## AlCu [P4/mmm], (101) surface, 10.7 Å film
DFT (PBE) results
work function: 4.42 eV

## trigonal AuCu2 [P-3m1], (11-20) facet, 6.8-Å-thick slab
PBE+D3(BJ) results
work function: 4.64 eV

## delafossite PdCoO2 [R-3m], (11-20) surface, 5.6 Å film
DFT (PBE) results
work function: 4.53 eV
experiment: PdCoO2 (R-3m): work function = 7.8 eV (single crystal, (0001) face, scanning tunnelling microscopy)

## Fe2SiP [Pmc21], (010) surface, 5.9 Å film
DFT (PBE) results
remark: doubtful
work function: 3.94 eV

## Ti [Fm-3m], (001) surface, 6.2 Å film
r2SCAN meta-GGA results
work function: 3.95 eV
experiment: Ti (P63/mmc): work function = 4.33 eV

## Ru, (111) film, about 11 Å thick, with Au for the outermost Ru
DFT (PBE) results
work function: 5.21 eV

## C54 TiSi2 [Fddd], (010) surface, 8.2 Å film
DFT (PBE) results
work function: 4.51 eV
experiment: TiSi2 (Fddd): work function = 4 eV (approximate mid-value of reported values)

## trigonal Ni2GaAl2 [P3m1], (11-20) facet, 4.0-Å-thick slab
DFT-LDA results
work function: 4.68 eV

## orthorhombic AuSn2Sb2 [Aea2], (100) facet, 9.9-Å-thick slab
DFT (PBE) results
work function: 4.04 eV

## Bi2Pd [I4/mmm], sheet, 2 layers
PBE+D3(BJ) results
work function: 3.80 eV

## B2 ruthenium aluminide, (110) facet, 12.6-Å-thick slab
DFT (PBEsol) results
work function: 4.80 eV

## monoclinic Sr2PdZnSi6 [Cm], (010) facet, 4.4-Å-thick slab
WC results
work function: 3.67 eV